Simulation summary

| Formula | Space group | Case | Method | Remark | Result | experimental value |
|---|---|---|---|---|---|---|
| C2Zr3 | P-3m1 | - | r2SCAN meta-GGA | - | theoretical bandgap 0.00 eV | - |
| Hg3S2Te | C2 | - | r2SCANh | - | theoretical smallest valence-to-conduction band separation at the same k-point 1.83 eV; theoretical SOC-corrected band gap 1.79 eV; theoretical density 7.70 g/cm^3; E_hull (compound itself excluded from the hull) 33 meV/atom | - |
| Al2NiZr6 | P-62m | (11-20) face | r2SCAN meta-GGA | - | energy of hydrogen adsorption with the regularized-restored SCAN (r²SCAN) functional -1.36 eV | - |
| BaO2Tl2 | R-3m | - | HSE06 hybrid DFT | - | theoretical smallest valence-to-conduction band separation at the same k-point 2.58 eV; theoretical SOC-corrected band gap 2.27 eV | - |
| Al2Hf3 | P42/mnm | - | r2SCAN+rVV10 | - | Wulff shape elongation 1; Wulff shape flatness 1.019; Wulff area ratio A_{hkl}/A_total for the dominant form 25 %; weighted surface energy of the Wulff shape 2.20 J m⁻²; formation energy at a particle size of 5 nm -0.049 eV atom⁻¹; ECS sphericity 0.98 | - |
| Ag2AlGaTe4 | I-4 | - | r2SCAN meta-GGA | - | minimum swap energy ΔE_swap over pairs of unlike atoms -0.01 eV | - |
| CoAuSn2 | P-3m1 | - | DFT (PBEsol) | - | V/N 18.9 A^3/atom | - |
| Tl2SnAs2Se6 | P-3 | (0001) surface | r2SCAN+rVV10 | - | electron affinity χ from a semilocal functional 4.17 eV; IE (semilocal DFT) 4.92 eV | - |
| Ba3BiF32La8 | P1 | - | PBE0 | - | V/N 14.8 A^3/atom | - |
| CaCuSi2 | P21/m | - | r2SCAN meta-GGA | - | V/N 17.6 A^3/atom | - |
| HfMn6Si6 | P6/mmm | - | r2SCAN meta-GGA | - | theoretical density 6.71 g/cm^3; E_hull (compound itself excluded from the hull) 3 meV/atom; atomisation energy per atom 4.56 eV atom⁻¹; DOS at EF 0.21 per eV per atom | - |
| orthorhombic ZnGeN2 | Pna21 | - | HSE06 hybrid DFT | - | theoretical bandgap 3.26 eV | band gap 3.3 eV (orthorhombic, direct) |
| As3Ga5Te3 | Pmm2 | - | r2SCAN meta-GGA | - | V/N 26.6 A^3/atom | - |
| CaLi2O2 | P-3m1 | - | r2SCAN meta-GGA | - | theoretical density 2.74 g/cm^3; E_hull (compound itself excluded from the hull) 26 meV/atom; atomisation energy per atom 4.63 eV atom⁻¹ | - |
| FLiO4PV | P-1 | - | HSE06 hybrid DFT | - | V/N 11.0 A^3/atom | - |
| AgBS2 | I-42d | Sb substitutional on S (SbS) | the study of a defect (r2SCAN, against HSE06's band edges) | - | defect formation energy (DFE) with EF at the center of the band gap, under defect-favoring growth conditions 2.37 eV | - |
| Ca2CdN2 | I4/mmm | - | HSE06 hybrid DFT | - | theoretical bandgap 0.87 eV | - |
| MgO8Pa3 | Pm-3m | - | HSE06 hybrid DFT | - | formation energy -3.60 eV atom⁻¹ | - |
| La5Ga3F | P4/ncc | no spin | r2SCAN meta-GGA | - | theoretical density 6.19 g/cm^3; atomisation energy per atom 4.37 eV atom⁻¹; DOS at EF 0.626 per eV per atom | - |
| Cu3S3Sb | P212121 | - | r2SCAN+rVV10 | - | formation energy -0.27 eV atom⁻¹ | Cu3S3Sb (P21/c): formation enthalpy -189.3 kJ/mol (powder, 298 K, EMF with solid electrolyte) |
| CaIn7Pd2 | I4/mmm | - | r2SCAN meta-GGA | - | theoretical density 7.57 g/cm^3; E_hull (compound itself excluded from the hull) 15 meV/atom; atomisation energy per atom 3.18 eV atom⁻¹; DOS at EF 0.31 per eV per atom | - |
| LaLiSb | P63/mmc | (10-11) face | r2SCAN meta-GGA | on (10−11), next to La | r²SCAN barrier height ΔE‡ for dissociating adsorbed CH4 0.67 eV; r2SCAN activation energy for CH4 dissociation from the gas phase 0.534 eV; transition-state (TS) energy for CH4 splitting at the r2SCAN level 0.53 eV | - |
| Ga3InO6 | Cm | - | HSE06 hybrid DFT | - | magnetic moment per atom 0.00 μB per atom | - |
| ILa5Te4 | R-3m | - | r2SCAN+rVV10 | - | theoretical density 6.56 g/cm^3; E_hull (compound itself excluded from the hull) 29 meV/atom; atomisation energy per atom 4.96 eV atom⁻¹; DOS at EF 0.65 per eV per atom | - |